compound, symmetry, system, theory, result, experiment
C15 YIr2, No. 227, -, DFT-PBEsol, lattice parameter a 7.493 Å; theoretical density 14.94 g/cm³; mean nearest-neighbour distance 2.802 Å, a = 7.526 Å (MgCu2 type (C15))
NaCl-type SrS, -, -, DFT-PBEsol, lattice parameter a 5.978 Å; theoretical density 3.722 g/cm³; mean nearest-neighbour distance 2.989 Å, "a = 6.015 Å, density = 3.7 g/cm³ (cubic, 288 K)"
pyrite-type MgTe2, -, -, DFT-PBEsol, lattice parameter a 7.000 Å; theoretical density 5.414 g/cm³; mean nearest-neighbour distance 2.822 Å, a = 7.025 Å (diffraction)
rock-salt MgS, Fm-3m, at 5 GPa, DFT-PBEsol, lattice parameter a 5.082 Å; theoretical density 2.853 g/cm³; mean nearest-neighbour distance 2.541 Å; minimum first-shell coordination distance d_min of Mg 2.541 Å; maximum distance from Mg to its first-shell neighbors 2.541 Å; ΔV/V_0 -5.485 %, "MgS (cubic, Fm-3m) at ambient pressure: a = 5.2 Å (298 K), density = 2.68 g/cm³ (theoretical density)"